DFT results

When CO2 in Pa-3, #205 is calculated with SevenNet-l3i5+D3(BJ) (machine-learned potential) (remark: without LO-TO splitting), the highest phonon wavenumber at q = 0 (without LO–TO splitting) is 2353 cm⁻¹. Experiment gives CO2 (alpha-CO2 (cubic), Pa-3) a highest zone-centre phonon of 2344 cm⁻¹ (film, 65 K, infrared transmission spectroscopy).

We ran DFT (PBEsol) on Co4CuNiPt4 in Cm, #8 (at 6 gigapascals) and found that its lattice parameter a is 15.73 Å, its b lattice parameter is 2.634 Å, its c is 6.149 Å, its mass density is 15.32 g/cm3, its avg. NN distance r_NN is 2.467 Å and its minimum first-shell coordination distance d_min of Ni is 2.509 Å.

We ran PET-OMat-S (machine-learned potential) on MoZn6 in Fm-3m, #225 and found that its average volume per atom is 16.4 Å³ per atom.

We ran MS-PBEl on CdNi5 in P-62m, #189 (remark: doubtful: it includes the strain energy of another functional's geometry) and found that its E_form is 0.16 eV atom⁻¹.